Within r2SCAN+rVV10, tetragonal Sr2RuSnO6 in P4/mmm (at 5 GPa) is found to have a total magnetic moment per atom of 0.20 μB/atom.

hexagonal BaFeO3 in P6_3/mmc (+6.75% shear strain between [1-100] and [11-20]) was studied in DFT-LDA, where its total magnetic moment per atom equals 0.40 μB/atom. In experiments on unstrained BaFeO3 (cubic perovskite, Pm-3m), the saturation moment per atom is 0.7 μB (powder, in a saturating field, magnetisation).

Within rVV10, Mn2Co4GeSb in R-3m is found to have a total magnetic moment per atom of 1.38 μB/atom.

VSn2S6 in P-3m1 was studied in PBE+D3(BJ), where its total magnetic moment per atom equals 0.11 μB/atom.

Within GGA-PBE, B2 CoFe in Pm-3m is found to have a total magnetic moment per atom of 2.25 μB/atom. When CoFe (Pm-3m) is measured, the saturation moment per atom is 2.42 μB (magnetization).

Within r2SCAN meta-GGA, rhombohedral Fe2CoNi2 in R-3m is found to have a total magnetic moment per atom of 1.74 μB/atom.

Within DFT-LDA, rhombohedral GeMnO3 in R-3 (on the lattice of GeTiO3) is found to have a total magnetic moment per atom of 0.60 μB/atom.

Within WC, trigonal Co2PdNi3 in P3m1 is found to have a total magnetic moment per atom of 0.94 μB/atom.

tetragonal Ba2FeMoSe6 in I4/m (at 3 GPa) was studied in DFT-LDA (remark: doubtful), where its total magnetic moment per atom equals 0.19 μB/atom.

Li2MnO2 in P-3m1 (+1% uniaxial strain along [0001]) was studied in SCAN, where its total magnetic moment per atom equals 1.00 μB/atom.

tetragonal Bi2RuAlO6 in P4/mmm (on the lattice of Bi2RuTiO6) was studied in GGA-PBEsol, where its total magnetic moment per atom equals 0.11 μB/atom.

Within r2SCAN meta-GGA, cubic CaVO3 (at 12 GPa) (remark: doubtful) is found to have a total magnetic moment per atom of 0.15 μB/atom.

sidorenkite (Na3MnCPO7) (+1.6% uniaxial strain along [010], other dimensions held) was studied in GGA-PBEsol, where its total magnetic moment per atom equals 0.38 μB/atom.

tetragonal RhCoAl2 in P4/mmm was studied in GGA-PBEsol, where its total magnetic moment per atom equals 0.05 μB/atom.

Within GGA-PBEsol, KFeCl3 in Pnma (-1.5% biaxial strain in the (010) plane) is found to have a total magnetic moment per atom of 0.80 μB/atom.

hexagonal Mg4LaFe in P-62m was studied in GGA-PBE, where its total magnetic moment per atom equals 0.40 μB/atom.